First-principles data

In experiments on GaTe (C2/m), the volume is 29.94 Å³/atom (diffraction). According to MACE-MPA-0 (machine-learned potential), GaTe (Pm-3m) has a mean atomic volume of 25 Å3/atom. According to DFT (r2SCAN), Ni6PtCo (P4/mmm) has a mean density of states in a window of roughly ±0.2 eV centred on EF of 1.080 states/eV per atom, a spin polarization P close to the Fermi level of -71.27 % and a max. atomic spin moment ms of 2.023 μ_B. As measured, AgI (P63mc) has a band gap of 2.8 eV. At the DFT-LDA level, β-AgI (P63mc) shows a calculated smallest valence-to-conduction band gap at the same k-point of 1.081 eV. At the DFT (r2SCAN) level, ZrS2 (P21/c) (remark: doubtful: it includes the strain energy of another functional's geometry) shows a ΔE relative to Fm-3m of -236.4 meV per atom. According to PET-OMat-S (machine-learned potential), NiMnFe2B2 (Fmm2) has a ΔEf of -0.3 eV per atom. At the DFT (PBEsol) level, ZnS (P63mc) (biaxially strained by +3% in the (0001) plane) shows a strain perpendicular to the (0001) plane of -1.860 %. Measurements on FeCl3 (R-3) find an ordered moment of 4.3 μB (for Fe, 4.2 K). According to rVV10, molysite (FeCl3) (remark: not the ground state) has a max. atomic spin moment ms of 3.812 μ_B. At the DFT (PBE) level, TiSi2TaC4 (P3m1) (+3% [0001] uniaxial strain) shows a mean density of states in a window of roughly ±0.2 eV centred on EF of 0.287 states/eV per atom, an E(ε) − E(0) of 9.913 meV per atom and a uniaxial normal stress (compression negative) of 8.994 GPa. At the MACE-MPA-0 (machine-learned potential) level, SnGe3 (P63mc) (+1% biaxial strain in the (0001) plane, other dimensions held) (remark: without LO-TO splitting) shows a highest optical phonon frequency at Γ of 232 cm-1. According to optB88-vdW, Al8YRb (C2/m) (biaxially strained by +1% in the (010) plane) has a calculated Eg of 0.0 eV. When unstrained K3Bi (P63/mmc) is measured, the volume is 45.17 Å³/atom (diffraction). At the DFT (PBEsol) level, cubic K3Bi (Fm-3m) (-1% uniaxial strain along [110]) shows a mean atomic volume of 39 Å3/atom. At the DFT (PBEsol) level, BaCl2 (Pnma) (in the unit cell of BaBr2) (remark: without LO-TO splitting) shows a highest optical phonon frequency at Γ of 177 cm-1. According to DFT (PBE), MgCdZn2O4 (P3m1) (-2% uniaxial strain along [11-20]) has an avg. transverse strain εT of 0.663 %. At the GFN1-xTB (tight binding) level, GaB4N5 (R3m) shows a lowest zone-center optical phonon frequency (negative if imaginary) of 135.1 cm-1. According to DFT (r2SCAN), LiAsF6 (R-3) (biaxially strained by +1.6% in the (0001) plane) (remark: doubtful: the pseudopotential, basis or grid may have caused an error) has a mass density of 3.533 g/cm^3. At the DFT (PBEsol) level, CdPb3Se4 (C2/m) (biaxially strained by +1.5% in the (100) plane) shows an average electron effective mass of 0.19 m_e.